Q: What does DFT (r2SCAN) give for lead bismuth oxyiodide [I4mm]?
A: The computed least direct gap is 2.58 eV.

Q: What does DFT (r2SCAN) give for F6SnTe [Fdd2]?
A: The density is 4.69 g/cm³ and the cohesive energy is 3.63 eV/atom.

Q: What does DFT (r2SCAN) give for B2C6Sr [P6/mmm]?
A: The density is 2.68 g/cm³, the energy above competing phases is 6 meV/atom, the cohesive energy is 6.88 eV/atom and the states at Fermi level is 0.02 per eV per atom.

Q: What does Boltzmann equation in r2SCAN+rVV10 give for Br13Cs2P3Zn10 [Cm] (temperature: 300)?
A: The mean lattice thermal conductivity at 300 K by the Boltzmann equation in r2SCAN is 0.30 W/(m K), the lattice thermal conductivity in its worst direction at 300 K by the Boltzmann equation in r2SCAN is 0.27 W/(m K), the ratio of the best direction's lattice thermal conductivity to the worst's at 300 K by the Boltzmann equation in r2SCAN is 1.21, the mean width of the phonons, as a share of their frequency, in r2SCAN with dispersion forces at 300 K is 6.6 % and the share of the lattice thermal conductivity that is tunnelling between modes in r2SCAN with dispersion forces at 300 K is 57 %.

Q: What does a learned potential, quasi-harmonic to first order, on a structure that the potential relaxed and DFT didn't give for Mg2Ni3Be [R-3m]?
A: The mean linear thermal expansion at 300 K by a learned potential is 13.3 10⁻⁶/K, the mean linear thermal expansion from 300 to 1000 K by a learned potential is 14.5 10⁻⁶/K, the mean Grüneisen parameter at 300 K by a learned potential is 1.51, the thermal pressure coefficient at 300 K by a learned potential is 4.44 MPa/K, the thermal expansion along a at 300 K by a learned potential is 13.3 10⁻⁶/K and the thermal expansion along b at 300 K by a learned potential is 13.3 10⁻⁶/K.

Q: What does HSE06+D3 give for AsIn3Se3 [P3m1]?
A: The computed band gap is 0.97 eV.

Task: estimate the r2SCAN+rVV10 result for MgInCl3 [Pm-3m].
Answer: computed Kane energy of the transition across the least direct gap 3.54 eV

Q: What does GW (G₀W₀@HSE06) give for hexagonal Li2O2 [P63/mmc] (start: HSE06)?
A: The computed band gap is 6.79 eV.
Measurements on it find an optical gap of 3.0 eV (powder, 295 K, UV/Vis diffuse reflectance).